DFT results

compound	symmetry	system	theory	remark	result	lab value
As2Ga2S3Te3	R3m	-	HSE06	-	theoretical band gap 0.00 eV	-
orthorhombic Ba₄BiO₈Y	No. 65	-	r2SCAN	-	formation energy -2.76 eV/atom	-
D024 Pt₃Ti	-	-1% biaxial strain in the (0001) plane	PET-OMAD-S (machine-learned potential)	-	volume 14.6 Å³/atom	unstrained Pt3Ti (P-3m1): volume 14.61 Å³/atom (diffraction)
trigonal CHf₆	No. 162	-	PBEsol	-	bulk modulus 125 GPa	-
orthorhombic C₂H₆S₂	No. 19	+3% shear strain between [100] and [010]	PBEsol+D3	-	hole mass (harmonic mean over directions) 3.785 m_e	-
rhombohedral C₃SiTa₃Zr	No. 160	-	MACE-MPA-0 (machine-learned potential)	-	bulk modulus 226 GPa	-
Sn2SSe	P4/mmm	-	AM05	-	volume 25.2 Å³/atom	-
rhombohedral F₃H₆O₃V	No. 160	at 1.5 GPa	r2SCAN	-	largest spin moment on one atom 1.545 μB	-
orthorhombic Co₅Fe₅NiPt	No. 44	-1% biaxial strain in the (001) plane	MACE-MPA-0 (machine-learned potential)	-	energy relative to the unstrained cell 0.853 meV/atom; mean in-plane stress, positive in tension -1.102 GPa	-
tetragonal Si₄Sn	No. 119	-	r2SCAN	-	volume 22.7 Å³/atom	-
tetragonal EuO₆SrTi₂	No. 121	-	PBEsol+SOC	-	net magnetic moment 0.67 μB/atom	-
Fe3CoNi8	Cmmm	+1.5% biaxial strain in the (001) plane, other dimensions held	HSE06	-	density of states within about 0.4 eV of the Fermi level 0.216 states/eV per atom; spin polarisation near the Fermi level 1.30 %; largest spin moment on one atom 3.492 μB; energy relative to the unstrained cell 5.754 meV/atom; mean in-plane stress, positive in tension 5.362 GPa	-
monoclinic IPbSbSe₂	No. 12	at 3 GPa	PBEsol	-	mean electron effective mass 0.21 m_e	-
hexagonal NiSn₈	No. 189	-	PBEsol	without LO-TO splitting	highest zone-center phonon frequency 173 cm-1	-
tetragonal AgH₃K	No. 139	-	MS1	-	hole mass (harmonic mean over directions) 0.253 m_e	-
ReFe	C2/m	-	MVS	-	density of states within about 0.2 eV of the Fermi level 1.021 states/eV per atom; mean Fermi velocity 3.454 10⁵ m/s	-
SrZrSbPO8	Cm	-	HSE06	doubtful	hole mass (harmonic mean over directions) 4.297 m_e	-
tetragonal BaMnP₂V	No. 119	-	PBEsol	doubtful	volume 18.7 Å³/atom	-
orthorhombic Fe₂NiPd₃Pt₂	No. 38	-4.5% uniaxial strain along [010], other dimensions held	PBEsol	doubtful	energy relative to the unstrained cell 38.43 meV/atom	-
orthorhombic GeIn₂S	No. 31	-	PBEsol	-	volume 27.5 Å³/atom	-
Li2CdSiS2Te2	C2	on the lattice of Li2ZnSiS2Te2	PET-OMat-S (machine-learned potential)	-	shear modulus (Hill average) 14.53 GPa; Young's modulus (Hill average) 39.22 GPa; Poisson's ratio (Hill average) 0.350; longitudinal speed of sound in a polycrystal 3.904 km/s; transverse speed of sound in a polycrystal 1.876 km/s; elastic Debye temperature 218.3 K	-
tetragonal LiNaRaSe₄Sn	No. 82	-2.4% biaxial strain in the (001) plane	HSE06+BSE	-	median energy of the optical transitions 5.519 eV	-
triclinic C₆H₈Al₂O₄	No. 2	+1% uniaxial strain along [001]	rMS-RPBEl	doubtful	hole mass (harmonic mean over directions) 1.287 m_e	-
tetragonal CrFe₄V₅	No. 123	-	rVV10	doubtful	formation energy -0.15 eV/atom	-
L21 CuNi₂Sn	-	-3% biaxial strain in the (111) plane	PBEsol	-	density of states within about 0.2 eV of the Fermi level 0.513 states/eV per atom; mean Fermi velocity 6.375 10⁵ m/s; energy relative to the unstrained cell 24.88 meV/atom; mean in-plane stress, positive in tension -10.51 GPa	-
ScBN2	Pmma	-	r2SCAN	-	theoretical band gap 0.66 eV	-
monoclinic C₈H₄N₂	No. 14	at 2 GPa	DD-RSH-CAM	-	theoretical band gap 5.34 eV	-
orthorhombic NO₂SrTa	No. 26	+1% uniaxial strain along [010]	r2SCAN	-	median energy of the optical transitions 6.462 eV; energy relative to the unstrained cell 0.907 meV/atom; uniaxial stress, positive in tension 2.290 GPa	-
6R-TaSe2	R3m	at 1.5 GPa	rVV10	-	density of states within about 0.2 eV of the Fermi level 0.646 states/eV per atom	-
SiO2	P6222	-	PBEsol	without LO-TO splitting	highest zone-center phonon frequency 1175 cm-1	SiO2 (rutile (stishovite), P42/mnm): highest zone-centre phonon 967 cm⁻¹ (Raman scattering)
rhombohedral LiSe₃Ta	No. 161	-	MACE-MPA-0 (machine-learned potential)	-	volume 22.4 Å³/atom	-
SrPt2SbGe	P4/nmm	-	r2SCAN	-	theoretical band gap 0.00 eV	-